Simulation summary

According to GGA-PBEsol, cubic perovskite FeBaO3 (-1.2% biaxial strain parallel to (111)) (remark: without LO-TO splitting) has a highest Γ-point phonon frequency of 472 cm^-1.
At the PET-OMat-S (machine-learned potential) level, tin tungsten oxide (SnWO5) (Cm) (remark: doubtful; without LO-TO splitting) shows a highest Γ-point phonon frequency of 862 cm^-1.
According to HSE06, zinc zirconium nitride (ZnZr3N) (Pmmm) (remark: without LO-TO splitting) has a highest Γ-point phonon frequency of 609 cm^-1.
According to SevenNet-0 (machine-learned potential), Ca4PBiO (I4mm) (remark: without LO-TO splitting) has a highest Γ-point phonon frequency of 302 cm^-1.
According to HSE06, KICl2 (potassium dichloroiodate(I)) (P63/mmc) (remark: without LO-TO splitting) has a highest Γ-point phonon frequency of 285 cm^-1.
According to GGA-PBEsol, TiAu5 (Cmmm) (remark: without LO-TO splitting) has a highest Γ-point phonon frequency of 205 cm^-1.
According to PET-OMat-S (machine-learned potential), PdSi2 (Fm-3m) (on the lattice of NiSi2) (remark: without LO-TO splitting) has a highest Γ-point phonon frequency of 367 cm^-1.
At the r²SCAN level, SrRbSbCl6 (P312) (remark: without LO-TO splitting) shows a highest Γ-point phonon frequency of 242 cm^-1.
According to HSE06, yttrium scandium aluminum nitride (YSc2AlN4) (R-3m) (remark: without LO-TO splitting) has a highest Γ-point phonon frequency of 704 cm^-1.
In experiments on unstrained Bi2Te3 (rhombohedral tetradymite-type, R-3m), the highest zone-centre phonon is 138.7 cm⁻¹ (single crystal, 15 K, polarized Raman). According to HSE06+D3(BJ), rhombohedral bismuth(III) telluride (-3% [11-20] uniaxial strain) (remark: without LO-TO splitting) has a highest Γ-point phonon frequency of 156 cm^-1.
At the GGA-PBEsol level, Mg3V2O8 (Cmce) (+3.6% uniaxial strain along [001]) (remark: without LO-TO splitting) shows a highest Γ-point phonon frequency of 908 cm^-1.
According to HISS, the Y-Pt-Cu compound YPt2Cu (P4/mmm) (remark: without LO-TO splitting) has a highest Γ-point phonon frequency of 206 cm^-1.
According to PET-OMAD-S (machine-learned potential), LaMgNO (P4/mmm) (remark: without LO-TO splitting) has a highest Γ-point phonon frequency of 459 cm^-1.
At the rVV10 level, hafnium titanium sulfide (Hf2TiS6) (P-3m1) (remark: without LO-TO splitting) shows a highest Γ-point phonon frequency of 329 cm^-1.
At the PET-OMat-S (machine-learned potential) level, Al2Se2Te (I41md) (remark: without LO-TO splitting) shows a highest Γ-point phonon frequency of 416 cm^-1.
At the HSE06 level, tantalum gallium germanide (Ta2GaGe) (R3m) (remark: without LO-TO splitting) shows a highest Γ-point phonon frequency of 238 cm^-1.